Calculated properties

Formula & Space group & System & Theory & Remark & Result & experiment \\
\hline
PbNb$_{2}$O$_{6}$ & C2/m, monoclinic & - & GW (G0W0@r²SCAN) & - & computed direct band gap 4.458 eV & - \\
BiSb$_{3}$S$_{4}$Te$_{2}$ & Cm, monoclinic & +2% uniaxial deformation along [010] & r²SCAN+D3(BJ) & - & computed direct band gap 0.782 eV & - \\
GaAl2P3 & I-4m2 & at 0.5 GPa & PBE0 & - & computed direct band gap 3.273 eV & - \\
ordered ZrSi$_{0.5}$Ge$_{0.5}$O$_{4}$ & I-4m2, tetragonal & - & QSGW & - & computed direct band gap 8.498 eV & - \\
CdBeSSe & Pmn2$_{1}$, orthorhombic & (001) biaxial strain, ε = +1.6% & DFT (PBEsol) & - & computed direct band gap 1.919 eV & - \\
TlCdRhCl$_{6}$ & P312, trigonal & (10-10) biaxial strain, ε = -1% & GW (G0W0@PBEsol) & - & computed direct band gap 3.326 eV & - \\
K$_{2}$ZnGeCl$_{6}$ & R3, rhombohedral & (10-10) biaxial strain, ε = +3% & r2SCAN meta-GGA & - & computed direct band gap 4.216 eV & - \\
15R-ZnS & R3m, rhombohedral & - & HSE06 hybrid DFT & - & computed direct band gap 3.437 eV & ZnS (sphalerite, F-43m): band gap 3.6 eV (at Γ) \\
LiZrRuBi & F-43m, cubic & lattice parameters set to LiZrRuSb values & HSE06 hybrid DFT & - & computed direct band gap 2.132 eV & - \\
ZrO2 & Pbca & on the lattice of SnO2 & HISS & - & computed direct band gap 6.452 eV & unstrained ZrO2 (monoclinic, P21/c): smallest direct gap 5.3 eV (electron energy loss spectroscopy) \\
Ga$_{2}$AlTe$_{3}$ & C2/m, monoclinic & +2.4% uniaxial deformation along [010] & HSE06+D3(BJ) & - & computed direct band gap 1.758 eV & - \\
Pb2Sn2Se2TeS & Cm & -1.6% uniaxial strain along [010] & HSE06 hybrid DFT & doubtful: the cells may differ in a second way, such as a distortion that only some of them made, so their differences needn't come from the stated change & computed direct band gap 0.548 eV; strain energy per atom 2.100 meV/atom; uniaxial stress (tension positive) -1.005 GPa & - \\